DFT results

ordered Hf0.5Zr0.5N (No. 123) by PET-OMAD-S (machine-learned potential) -> volume per atom 11.6 A^3/atom
RbK2AgCr2O8 (No. 164) by PBE -> volume per atom 17.2 A^3/atom
TiV2MoO8 (P-1) by CHGNet 0.3.0 (machine-learned potential) -> volume per atom 10.9 A^3/atom
rock salt CdS (No. 225) by PBEsol -> volume per atom 19.7 A^3/atom [expt.: CdS (F-43m): volume = 24.81 Å³/atom (diffraction)]
ordered Ga0.25Sc0.75N (No. 65) by PBE -> volume per atom 11.2 A^3/atom
SnPt3S8 (No. 164) by PET-OMat-S+D3(BJ) (machine-learned potential) -> volume per atom 18.6 A^3/atom
ordered Mg0.5Hg0.5Se0.5Te0.5 (No. 160) by PBEsol -> volume per atom 30.8 A^3/atom
ordered Zn0.25Cd0.75Te (No. 215) by PET-OMat-S (machine-learned potential) -> volume per atom 34.5 A^3/atom
ordered Ge0.5Sn0.5O2 (No. 65) by rigid-ion Morse (force field) -> volume per atom 10.6 A^3/atom
VNiSi (No. 216) by PBE -> volume per atom 13.7 A^3/atom
ScTaS6 (No. 6) by rev-vdW-DF2 -> volume per atom 19.4 A^3/atom
Ru2GeSi (P21) by PBE -> volume per atom 14.0 A^3/atom
Pt2Si (I4/mmm) by PET-OMat-S (machine-learned potential) -> volume per atom 15.7 A^3/atom [expt.: volume = 15.49 Å³/atom (diffraction)]
rock salt RbF (No. 225) by PBEsol -> volume per atom 22.1 A^3/atom [expt.: volume = 22.43 Å³/atom (diffraction)]
NbS2 (No. 194) by PBE+D3(BJ) -> volume per atom 18.1 A^3/atom
ScAlPAs (No. 31) by PBE -> volume per atom 23.0 A^3/atom